Calculated properties

We ran PBE+D3(BJ) on Sn3S2Se4 (R3, rhombohedral) and found that its formation enthalpy is -0.41 eV per atom.
When SrGa4 (I4/mmm, tetragonal) is calculated with GGA-PBE, the formation enthalpy is -0.41 eV per atom.
When Y2Zn17 (R-3m, rhombohedral) is calculated with GGA-PBEsol, the formation enthalpy is -0.26 eV per atom. In the lab, Y2Zn17 (R-3m) shows a formation enthalpy of -533 kJ/mol (298 K, Zn vapour pressure).
We ran MACE-MPA-0 (machine-learned potential) on La3LuO6 (R-3, rhombohedral) and found that its formation enthalpy is -3.68 eV per atom.